{"formula": "double perovskite Sr₂CoTeO₆", "xc": "HSE06", "theoretical E_g [eV]": 3.14}
{"formula": "uranium hafnium nitride (UHf₄N₆)", "sg": "Cmcm", "case": "(001) facet", "xc": "r2SCAN", "surface energy σ [J/m²]": 1.73}
{"formula": "strontium manganese oxide (Sr₂Mn₂O₅)", "sg": "Pbam", "xc": "r2SCAN+U+rVV10", "maximum magnetic moment on an individual atom [μB]": 3.17, "μ_0M_s [T]": 0.00, "lowest energy among non-FM spin configurations, referenced to FM [meV per magnetic atom]": -52, "experiment": "ordered moment = 3.44 μB (for Mn, 20 K, neutron powder diffraction)"}
{"formula": "indium aluminum antimonide (InAl₄Sb₅)", "sg": "Imm2", "xc": "r2SCAN+rVV10", "G [GPa]": 30, "tensile modulus [GPa]": 76}
{"formula": "lanthanum chromium oxide (LaCrO₃)", "sg": "Pnma", "xc": "HSE06", "theoretical E_g^dir [eV]": 4.44, "theoretical SOC-corrected band gap [eV]": 4.39, "experiment": "band gap = 3.21 eV (powder), optical gap = 3.4 eV (orthorhombic, optical measurement)"}
{"formula": "intermetallic MnCuZn₆", "sg": "P4/mmm", "xc": "r2SCAN", "K_0 [GPa]": 106}
{"formula": "intermetallic LiPdPt₆", "sg": "Fm3̄m", "xc": "r2SCAN", "cell volume per atom [Å³/atom]": 14.8}
{"formula": "potassium copper fluoride (KCuF₄)", "sg": "I4/mcm", "xc": "r2SCAN+U, for its lowest face", "surface energy γ [J/m²]": 0.23, "ionization potential of the surface [eV]": 8.78}
{"formula": "BiNiO(AsO4)", "sg": "P-1", "case": "(100) surface", "xc": "r2SCAN+U", "IP [eV]": 5.92}
{"formula": "Cs₃GeTe₃", "sg": "C2/c", "xc": "a fit to the RPA's screening (on r2SCAN's bands)", "range-separation parameter of the model dielectric function [Å⁻¹]": 1.10}
{"formula": "LaTaN3", "sg": "Cm", "xc": "r2SCAN", "formation energy from the elements [eV per atom]": -1.38}
{"formula": "intermetallic ThIrGa", "sg": "P6̄2m", "xc": "r2SCAN", "K_0 [GPa]": 141}
{"formula": "chalcopyrite ZnGeP₂", "xc": "the study of doping limits (r2SCAN, against HSE06's band edges)", "p-type pinning energy relative to the VBM [eV]": -0.15, "upper limit of the Fermi level under n-type doping, measured down from the CBM [eV]": 0.232}
{"formula": "intermetallic Zr₂Co₂Al", "sg": "Immm", "xc": "r2SCAN", "ρ [g cm⁻³]": 6.84, "energy relative to competing phases [meV/atom]": 68, "E_coh [eV per atom]": 5.26, "DOS at E_F [per eV per atom]": 0.62}
{"formula": "BaCu₂SiS₄", "sg": "P3₁21", "xc": "a calculation of effective masses (r2SCAN on HSE06's structure, without spin-orbit coupling)", "magnitude of the exchange splitting of the conduction band edge [eV]": 0.00, "energy separation to the next conduction band at the CBM [eV]": 0.18, "closest approach in energy of the top valence band to the next lower band around the VBM [eV]": 0.00, "hole effective mass in the lightest direction [m0]": 1.53, "effective hole mass m_h* along the direction of largest mass [m0]": 7.34, "energy separation between the VBM and the opposite-spin valence band edge [eV]": 0.00}
{"formula": "titanium tantalum silicide (TiTaSi)", "sg": "I4/mmm", "xc": "r2SCAN", "G [GPa]": 93, "tensile modulus [GPa]": 239}